DFT results

compound & space group & case & experiment & functional & remark & result \\
\hline
TaK$_2$SbO$_6$ & P4/mmm & - & - & DFT-PBEsol & - & average electron effective mass 0.23 m_e \\
AlAuTe$_2$ & P3m1 & biaxial ε$_∥$ = -3.6%, (0001) plane & - & r2SCAN+D3(BJ) & - & density of states within about 0.2 eV of the Fermi energy 0.220 states/eV per atom; mean Fermi velocity ⟨v$_F$⟩ 3.397 10⁵ m/s \\
HgCd2Zn2S5 & R3m & +1% biaxial strain in the (0001) plane & - & CHGNet 0.3.0 (machine-learned potential) & - & cell volume per atom 24.1 Å^3/atom \\
Fe$_3$PdMn$_3$ & R3 & - & - & DFT-PBE & doubtful & density of states within about 0.2 eV of the Fermi energy 1.384 states/eV per atom \\
V$_2$Rb$_2$O$_3$F$_2$ & C2/m & - & - & PBE+U & - & highest spin moment of any atom 1.840 μB \\
Sn$_4$Cu & I4/mmm & - & - & DFT-PBEsol & - & density of states within about 0.2 eV of the Fermi energy 0.429 states/eV per atom \\
TiHfN$_2$F$_2$ & P-4m2 & - & - & SevenNet-l3i5 (machine-learned potential) & - & lowest zone-center optical phonon frequency (negative if imaginary) -143.2 cm⁻¹ \\
PbPd2O3 & Cmmm & at 4 GPa & - & DFT-PBEsol & - & cell volume per atom 13.8 Å^3/atom \\
V$_4$SrCs$_2$O$_{12}$ & P4/mmm & - & a = 7.918, c = 5.578 Å (diffraction) & DFT (r2SCAN) & - & unit-cell edge length a 7.928 Å; lattice constant c 5.629 Å; theoretical density 3.516 g/cm^3; nearest-neighbor distance averaged over all atoms 1.896 Å; minimum first-shell coordination distance d$_{min}$ of Sr 2.615 Å; distance from strontium to the furthest atom in its first coordination sphere 2.615 Å \\
CaRbI$_3$ & Pnma & - & - & DFT-PBEsol & - & cell volume per atom 40.4 Å^3/atom \\
ZnHgTe$_2$ & P3m1 & +1% [0001] uniaxial strain & - & PBE0 & - & computed energy gap 1.42 eV \\
NiWTi$_2$Si$_4$ & Pm & biaxial ε$_∥$ = +1.2%, (001) plane & - & DFT-PBEsol & - & distance from tungsten to the furthest atom in its first coordination sphere 3.224 Å; (001) out-of-plane strain -1.484 % \\
TiMo2VTe8 & Pm & -3.6% biaxial strain in the (001) plane & - & PBE+D3(BJ) & - & density of states within about 0.4 eV of the Fermi energy 0.527 states/eV per atom; E$_{strained}$ − E$_{unstrained}$ 27.19 meV per atom; half-trace of the in-plane stress tensor (compression negative) -4.311 GPa \\
GeSSe & P3m1 & - & - & DFT (LDA) & - & density of states within about 0.2 eV of the Fermi energy 0.230 states/eV per atom \\
CrMgKF$_6$ & Imma & - & - & DFT (r2SCAN) & - & highest spin moment of any atom 2.870 μB \\
TaBiPbSrO$_6$ & Amm2 & Amm2 atomic arrangement with 0% mixed pairs & - & SevenNet-0 (machine-learned potential) & - & energy relative to the Amm2 ordering with 100% unlike pairs -6.136 meV per atom \\
TiNbN2 & P-6m2 & at 2 GPa & - & revPBE & - & density of states within about 0.2 eV of the Fermi energy 0.450 states/eV per atom; mean Fermi velocity ⟨v$_F$⟩ 3.733 10⁵ m/s \\
GaInSe$_2$ & I222 & biaxially strained by +1.5% in the (001) plane, cell otherwise fixed & - & DFT (r2SCAN) & - & nearest-neighbor distance averaged over all atoms 2.688 Å; minimum first-shell coordination distance d$_{min}$ of Ga 2.445 Å; distance from gallium to the furthest atom in its first coordination sphere 3.499 Å \\
Al$_2$InCo$_6$Fe$_3$ & Immm & biaxial ε$_∥$ = -2.4%, (001) plane & - & DFT-PBEsol & doubtful & E$_{strained}$ − E$_{unstrained}$ 18.66 meV per atom \\
BiMgCs & P4/nmm & - & - & PET-OMAD-S (machine-learned potential) & - & arithmetic mean of the Voigt and Reuss shear moduli 10.61 GPa; Hill-averaged Young's modulus 26.09 GPa; single-crystal elastic constant C11 37.01 GPa; single-crystal elastic constant C12 5.29 GPa; single-crystal elastic constant C13 9.76 GPa; single-crystal elastic constant C33 22.87 GPa \\
alpha-PbO2-type SnO$_2$ & - & 6 GPa & SnO2 (P42/mnm) at ambient pressure: volume = 11.91 Å³/atom (diffraction) & MACE-MPA-0 (machine-learned potential) & - & cell volume per atom 11.9 Å^3/atom \\
KBi2 & Fd-3m & - & - & AM05+SOC & doubtful: the k-mesh, or the interpolation on it, may be too coarse & density of states within about 0.2 eV of the Fermi energy 0.493 states/eV per atom \\
cubic TiS$_2$ & - & - & - & GFN1-xTB (tight binding) & - & computed smallest direct gap 0.277 eV \\
Pb2HfTiO6 & P4mm & - & - & DFT-PBEsol & - & computed smallest direct gap 2.143 eV \\